DFT results

trigonal GeSi<sub>5</sub> (P3m1) was studied in GFN1-xTB (tight binding), where its shear modulus (Hill average) equals 44.44 GPa, its Young's modulus (Hill average) equals 113.2 GPa, its elastic constant C11 equals 149.3 GPa, its elastic constant C12 equals 53.87 GPa, its elastic constant C13 equals 46.15 GPa and its elastic constant C33 equals 156.7 GPa.
monoclinic LuAlSi<sub>2</sub>O<sub>7</sub> (C2/c) (constrained to the LuScSi<sub>2</sub>O<sub>7</sub> lattice) was studied in r²SCAN, where its hole mass (harmonic mean over directions) equals 2.352 m_e.
Within vdW-DF-cx, hexagonal KSrCO<sub>3</sub>F (P-6m2) (remark: doubtful) is found to have a hole mass (harmonic mean over directions) of 1.973 m_e.
monoclinic ordered Sn<sub>0.5</sub>Si<sub>0.125</sub>Ge<sub>0.375</sub> (Cm) (-3% biaxial strain parallel to (001)) was studied in GGA-PBEsol, where its volume equals 27 Å³/atom.
Within DFT-LDA, SrCaZrMnO6 (Pmmm, #47) is found to have a largest spin moment on one atom of 2.554 μB.
Within PBE+U, TbCo4Ni3O12 (Im-3) is found to have a lattice constant a of 7.268 Å.
tetragonal ordered Hf<sub>0.75</sub>Zr<sub>0.25</sub>O<sub>2</sub> (P-42m) (-2.25% biaxial strain in (001), no Poisson relaxation) was studied in GGA-PBE, where its electron effective mass equals 1.02 m_e.
cubic K<sub>2</sub>CuBiBr<sub>6</sub> (Fm-3m) (under 2 GPa pressure) was studied in RPBE, where its hole mass (harmonic mean over directions) equals 0.391 m_e.
Within PET-OMat-S (machine-learned potential), orthorhombic InAl<sub>2</sub>Sb<sub>2</sub>As (Imm2) is found to have a formation energy of -0.2 eV/atom.
Within rev-vdW-DF2, hexagonal LaGa<sub>2</sub> (P6/mmm) is found to have a volume of 24 Å³/atom. Experiment gives it a volume of 23.79 Å³/atom (diffraction).
Within PBE+D3(BJ), tetragonal Fe<sub>3</sub>SeTe<sub>2</sub> (P4mm) (-1.5% uniaxial strain parallel to [100]) is found to have a lattice constant c of 18.28 Å, a density of 7.220 g/cm³, a mean distance to the nearest neighbour of 2.467 Å, a shortest distance from Te to its first shell of neighbours of 2.556 Å, a longest distance from Te to its first shell of neighbours of 2.577 Å and a mean transverse strain of 0.594 %.
orthorhombic SiZr<sub>2</sub>TiO<sub>8</sub> (Pmm2) was studied in HSE, where its calculated band gap equals 3.8 eV.
monoclinic Sr<sub>2</sub>HfSnO<sub>6</sub> (C2/m) was studied in GGA-PBE, where its calculated smallest direct gap equals 3.908 eV.
copper was studied in LAK, where its density of states within about 0.2 eV of the Fermi level equals 0.291 states/eV per atom and its mean Fermi velocity equals 11.46 10⁵ m/s.
cubic ordered Ba<sub>0.5</sub>Ca<sub>0.5</sub>TiO<sub>3</sub> (Fm-3m) (+3% biaxial strain parallel to (110)) was studied in GGA-PBEsol (remark: without LO-TO splitting), where its highest zone-center phonon equals 764 cm-1.
Within GGA-PBEsol, a 2D form of ordered W<sub>0.25</sub>Mo<sub>0.75</sub>O<sub>3</sub> (remark: doubtful) is found to have an electron affinity of 8.0 eV.